DFT results

Na5Gd4Si4O16F [I-4] by an estimate of Ce³⁺'s light (r2SCAN+U ΔSCF and a learned potential's force constants, scaled to measurement) → est. Ce(III) 5d-to-4f transition energy in emission 3.20 eV
La3Si2O7Cl3 [P2_1] by an estimate of Ce³⁺'s light (r2SCAN+U ΔSCF and a learned potential's force constants, scaled to measurement) → est. Ce(III) 5d-to-4f transition energy in emission 3.43 eV
YS2 [C2/m] by an estimate of Ce³⁺'s light (PBEsol ΔSCF and a learned potential's force constants, scaled to measurement) → est. Ce(III) 5d-to-4f transition energy in emission 2.44 eV
BaMgP2O7 [P2_1/c] by an estimate of Ce³⁺'s light (PBEsol ΔSCF and a learned potential's force constants, scaled to measurement) → est. Ce(III) 5d-to-4f transition energy in emission 4.28 eV